First-principles data

## delafossite ScCuO2 (R-3m)
N12 results
volume: 12.5 Å³ per atom
experimental value: volume = 12.75 Å³/atom (diffraction)

## Pd2CuSn2 (C2/m)
DFT-r2SCAN results
volume: 18.4 Å³ per atom

## LiRhF4 (Cmmm, No. 65)
HSE06+D3(BJ) results
volume: 11.0 Å³ per atom

## La2Pd3 (Immm, No. 71)
BEEF-vdW results
volume: 23.5 Å³ per atom

## HfZr5Ga3N3 (Cm, No. 8)
GAM results
volume: 16.2 Å³ per atom

## Lu2TeS (R3m)
PET-MAD-S 1.6 (machine-learned potential) results
volume: 23.1 Å³ per atom

## osmium disilicide (P4/mmm, No. 123)
DFT-HSE06 results
volume: 14.5 Å³ per atom

## RbRhTe2 (R-3m, No. 166)
DFT-PBEsol results
volume: 28.5 Å³ per atom

## TiV2Ru (F-43m, No. 216), at 9 GPa
DFT-r2SCAN results
volume: 13.3 Å³ per atom

## gamma-InSe (R3m)
PET-OMAD-S+D3(BJ) (machine-learned potential) results
volume: 27.3 Å³ per atom

## TaNb2Si2 (P4/mbm, No. 127)
DFT-PBEsol results
volume: 15.5 Å³ per atom

## α-ThSi2-type LaGe2 (I41/amd)
r²SCAN+rVV10 results
volume: 23.8 Å³ per atom

## Sn7STe6 (R-3m, No. 166)
DFT-PBEsol results
volume: 29.9 Å³ per atom

## Sn6STe5 (P-3m1), at 3 GPa
DFT-PBEsol results
volume: 28.1 Å³ per atom

## SrTeF6 (Fm-3m, No. 225)
DFT-r2SCAN results
volume: 22.6 Å³ per atom

## TaPd2Ga (P4/mmm, No. 123)
OFR2 results
volume: 15.0 Å³ per atom

## MnRh2Sn (I4/mmm, No. 139)
SevenNet-0 (machine-learned potential) results
volume: 15.6 Å³ per atom
experimental value: MnRh2Sn (Fm-3m): volume = 15.27 Å³/atom (diffraction)

## CaZn2SiGe (Cmcm)
DFT-HSE06 results
volume: 18.9 Å³ per atom

## mercuric telluride (P4_2/mnm, No. 136)
Stillinger-Weber (force field) results
volume: 36.3 Å³ per atom
experimental value: HgTe (F-43m): volume = 33.70 Å³/atom (diffraction)

## Ca4Cl3FAt4 (I-42m, No. 121)
PET-MAD-S 1.6+D3(BJ) (machine-learned potential) results
remark: doubtful: it relaxed to a cell whose proportions differ from the given one's by over 8%
volume: 29.8 Å³ per atom

## Hf2Ta3Pt (R-3m)
DFT-HSE06 results
volume: 19.2 Å³ per atom

## RbHgScF6 (P312, No. 149)
DFT-PBEsol results
volume: 19.2 Å³ per atom

## HfNbPtS6 (P3m1, No. 156)
r²SCAN+rVV10 results
volume: 20.3 Å³ per atom

## InSiTe3 (P-31m, No. 162), -2.4% uniaxial strain along [1-100]
r²SCAN+D3(BJ) results
volume: 30.9 Å³ per atom

## zincblende zinc(II) oxide, -2.4% uniaxial strain along [001]
DFT (LDA) results
volume: 11.3 Å³ per atom
experimental value: unstrained ZnO (P63mc): volume = 11.90 Å³/atom (293 K, diffraction)

## Nb2PdSi2 (Immm, No. 71), -0.75% uniaxial strain along [100]
DFT-r2SCAN results
volume: 15.2 Å³ per atom

## Na2InGaSe4 (I-42m)
r²SCAN+D3(BJ)-ATM+SOC results
volume: 28.1 Å³ per atom

## La2PtGa (Amm2, No. 38)
SevenNet-l3i5 (machine-learned potential) results
volume: 26.6 Å³ per atom

## Nb5Mo (Cmmm, No. 65), -1.2% uniaxial strain along [010]
DFT-HSE06 results
volume: 17.3 Å³ per atom

## InBPSb (R3m, No. 160), -1% uniaxial strain along [0001]
DFT-r2SCAN results
volume: 21.8 Å³ per atom

## ordered Ba0.2Sr0.8O (C2/m, No. 12)
vdW-DF-cx results
volume: 17.9 Å³ per atom

## MnCo (Pmma), at 4 GPa
PET-OMAD-S (machine-learned potential) results
volume: 9.8 Å³ per atom